When MnS2O6 (P21/c, monoclinic) is calculated with DFT (r2SCAN), the maximum site-projected spin moment is 4.460 μB.

When In3Te4 (Fd-3m, cubic) is calculated with DFT-PBE, the E_f is -0.24 eV per atom.

We ran MS2 on a freestanding sheet of MoSe2 (molybdenum diselenide) and found that its electron affinity is 3.93 eV.

We ran GW (G0W0@LDA) on ScCuS2 (P3m1) and found that its calculated Eg is 1.89 eV. In experiments on ScCuS2 (P3m1), the band gap is 2.05 eV (powder, diffuse reflection spectroscopy).

We ran revTPSS on Y2CdSe4 (P3m1, trigonal) (at 0.5 GPa) and found that its volume per atom is 33.4 Å^3/atom.

We ran DFT-PBEsol on InAlPBi (R3m, rhombohedral) (-4.5% biaxial strain in the (0001) plane) and found that its volume per atom is 26.7 Å^3/atom.

When Cd2ZnI6 (P-3m1, trigonal) is calculated with DFT (LDA), the me* is 0.38 mₑ.

When ordered Sn0.6Ge0.2Si0.2 (R3m, rhombohedral) (-3% biaxial strain in the (0001) plane) is calculated with PET-OMat-S (machine-learned potential), the strain-induced change in total energy is 18.29 meV per atom and the average of the two in-plane principal stresses (tension taken as positive) is -3.299 GPa.

When ordered Mg0.5Zn0.5O (P3m1, trigonal) (+4.5% shear strain between [1-100] and [11-20]) is calculated with rigid-ion Morse (force field), the strain-induced change in total energy is 2.412 meV per atom and the shearing stress is 1.438 GPa.

We ran DFT-PBEsol on Fe6CoPdNi2 (P4mm, tetragonal) (+1.5% uniaxial strain along [100]) and found that its unit-cell edge length c is 16.14 Å, its D_calc is 8.938 g/cm3, its average nearest-neighbor distance is 2.459 Å, its minimum first-shell coordination distance d_min of Co is 2.400 Å, its maximum distance from Co to its first-shell neighbors is 2.680 Å and its mean strain normal to the load axis is -0.519 %.

We ran hybrid DFT (HSE06) on zinc-blende CdSe (F-43m) (on the lattice of CdS) and found that its calculated Eg is 1.43 eV. In experiments on unstrained CdSe (sphalerite, F-43m), the band gap is 1.7 eV (300 K, direct).

When ordered Mg0.5Zn0.5S0.75Se0.25 (Amm2, orthorhombic) is calculated with DFT-PBE, the me* is 0.20 mₑ.

We ran DFT (LDA) on C15 LuCo2 and found that its density of states N(E) averaged over approximately EF ± 0.2 eV is 1.414 states/eV per atom, its spin polarization near EF is -46.10 % and its maximum site-projected spin moment is 0.940 μB.

We ran DFT (LDA) on Ge2InSbS5 (R3m) and found that its volume per atom is 20.9 Å^3/atom.

When PtIr2NiSi4 (Pm) is calculated with DFT-PBEsol, the E_f is -0.74 eV per atom.

When a freestanding sheet of AgGaSSe is calculated with hybrid DFT (HSE06), the calculated Eg is 0.00 eV.

When β-silicon nitride (+2.4% biaxial strain in the (0001) plane, other dimensions held) is calculated with MACE-MPA-0+D3(BJ) (machine-learned potential) (remark: without LO-TO splitting), the highest phonon wavenumber at q = 0 (without LO–TO splitting) is 927 cm^-1. In the lab, unstrained Si3N4 (beta, P63/m) shows a highest zone-centre phonon of 1045 cm⁻¹ (ceramic, 300 K, micro-Raman).

When Hg-1223 (HgBa2Ca2Cu3O8) (+0.5% biaxial strain in the (001) plane) is calculated with DFT-PBE, the calculated Eg is 0.00 eV.

When YScTa2O8 (C2, monoclinic) (+1% biaxial strain in the (001) plane) is calculated with DFT-PBE, the lattice parameter a is 6.962 Å, the unit-cell parameter b is 11.00 Å, the unit-cell edge length c is 5.020 Å, the D_calc is 7.171 g/cm3, the average nearest-neighbor distance is 1.968 Å and the minimum first-shell coordination distance d_min of O is 1.888 Å.

We ran DFT-PBEsol on NaAuZnO2 (I4mm) (at 7.5 GPa) and found that its volume per atom is 12.9 Å^3/atom.

When ordered Ga0.5Al0.5N (Pmn21, orthorhombic) is calculated with GW (G0W0@PBEsol), the calculated minimum vertical band gap is 4.370 eV.

We ran mBJ on ordered HfGe0.5Si0.5O4 (I-4, tetragonal) and found that its calculated minimum vertical band gap is 6.327 eV.

We ran DFT-PBE on InScS3 (P63/mmc, hexagonal) and found that its E_f is -1.12 eV per atom.

When TaWO5 (Amm2, orthorhombic) is calculated with CHGNet 0.3.0 (machine-learned potential), the min. optical phonon freq. at Γ (imag. as negative) is 39.01 cm^-1.

We ran DFT (LDA) on a freestanding sheet of C (carbon) and found that its E_vac − EF is 4.69 eV.

We ran PET-OMat-S (machine-learned potential) on FeBiI (Pmn21, orthorhombic) and found that its volume per atom is 24.6 Å^3/atom.

We ran DFT-PBEsol on HfP2S6 (Fdd2, orthorhombic) (remark: doubtful) and found that its me* is 1.69 mₑ.

When ordered ZnS0.5Se0.5 (P3m1, trigonal) is calculated with PET-MAD-S 1.6 (machine-learned potential), the E_f is -0.93 eV per atom.

When CsBaI3 (Pnma, orthorhombic) is calculated with DFT-PBEsol, the hole conductivity effective mass (directional harmonic mean) is 1.013 mₑ.

When orthorhombic mercuric oxide is calculated with PBE+D3(BJ), the E_f is -0.34 eV per atom. In experiments on it, the formation enthalpy is -90.8 kJ/mol (red, 298.15 K).

When Hf2Ti2VN5 (I4/mmm, tetragonal) is calculated with DFT-PBEsol, the lattice parameter a is 3.062 Å, the unit-cell edge length c is 21.54 Å, the D_calc is 9.435 g/cm3 and the average nearest-neighbor distance is 2.074 Å.

We ran GW (G0W0@PBE) on In2GaAlP2As2 (Pm) and found that its calculated minimum vertical band gap is 1.049 eV.